Crystal & Symmetry & Case & Method & Remark & Result & experiment \\
\hline
BiTeBr & P21/m & - & DFT (LDA) & - & Γ-point frequency of the computational cell's topmost phonon branch 159.2 cm⁻¹ & - \\
Zn3PbSe3Te & R3m, #160 & in the CdZn3Se3Te lattice & HSE12 & - & calculated E_g (direct) 2.054 eV & - \\
Tl4I3Cl & Cm, #8 & - & rVV10 & doubtful & direction-averaged hole mass m_h (harmonic mean) 0.465 mₑ & - \\
GaCo2Fe & Fm-3m, #225 & -1.5% [111] uniaxial strain & rSCAN & - & N(E) within ~0.2 eV of E_F 0.371 states/eV per atom; mean magnitude of the group velocity on the Fermi surface 5.117 10⁵ m/s; spin polarization P close to the Fermi level -0.62 %; maximum spin magnetic moment on a single atom 2.915 μB & - \\
akimotoite (MgSiO3) & R-3, #148 & - & DFT-r2SCAN & without LO-TO splitting & ω_max(Γ) 797 cm⁻¹ & highest zone-centre phonon = 802 cm⁻¹ (powder, 293 K, Raman spectroscopy) \\
Ge4I5Br3 & Cm, #8 & - & DFT-HSE06 & doubtful: it includes the strain energy of another functional's geometry & enthalpy of mixing ΔH_mix from the P-3m1 end members GeI2 and GeBr2 2.884 meV atom⁻¹ & - \\
Cd2SeTe & P3m1, #156 & - & TPSSh & - & calculated band gap 1.0 eV & - \\
Ag2ZnSiS2Se2 & C2 & - & DFT-r2SCAN & - & formation energy -0.5 eV atom⁻¹ & - \\
RhCs2ClBr5 & I4mm, #107 & - & HSE12s & - & maximum spin magnetic moment on a single atom 0.796 μB & - \\
Al8C2S7O & Cm, #8 & - & DD-RSH-CAM & - & calculated band gap 3.7 eV & - \\
chalcopyrite GaCuSe2 & - & P = 0.5 GPa & PET-OMAD-S (machine-learned potential) & - & bulk modulus 69 GPa & GaCuSe2 (chalcopyrite, I-42d) at ambient pressure: bulk modulus = 71 GPa \\
CdHg4Te5 & R3m & - & MS1 & - & atomic volume 35 A^3/atom & - \\